With revPBE+D3, we obtain for perovskite potassium trifluoromagnesate (Pm-3m, No. 221) a single-crystal elastic constant C33 of 123 GPa, a single-crystal elastic constant C44 of 44.8 GPa and a single-crystal elastic constant C66 of 44.8 GPa. Experimentally, it has a C44 of 50 GPa (298 K, ultrasonic pulse superposition).